Simulation summary

compound	space group	system	lab value	theory	volume [Å^3/atom]
Rb2SbSeCl5	I4mm	-	-	r2SCAN	30.4
monoclinic Cr2 Mn1	C2/m	-	-	PET-OMat-S (machine-learned potential)	11.4
monoclinic Li4 S6 Si1 Sn1	Cm	-	-	r2SCAN	20.7
hexagonal Au2 Co2 In1 Sb1	P$\bar{6}$m2	-	-	SevenNet-l3i5 (machine-learned potential)	16.7
rhombohedral Cs1 H5 Na4	R$\bar{3}$m	-	-	r2SCAN	16.8
tetragonal Au1 Mn3 N1	P$\bar{4}$m2	biaxial ε$_{∥}$ = -3%, (110) plane	-	PBEsol	11.3
cubic Te (tellurium)	Pm$\bar{3}$m	-	Te (P3221): volume 33.77 Å³/atom (diffraction)	PBEsol+D3(BJ)	30.0
monoclinic Ge7 Si2 Sn3	Cm	biaxial ε$_{∥}$ = -2%, (010) plane	-	PBEsol	24.3
rhombohedral In1 Sc2 Se1	R3m	-	-	r2SCAN	22.6
hexagonal Ge3 Sc5	P6$_{3}$/mcm	biaxial ε$_{∥}$ = -3%, (0001) plane	-	PBEsol	18.7
Ti2TaV3C4	P-3m1	-	-	mBEEF	11.5
HgTa2O6	P42/mnm	-	-	TM	12.9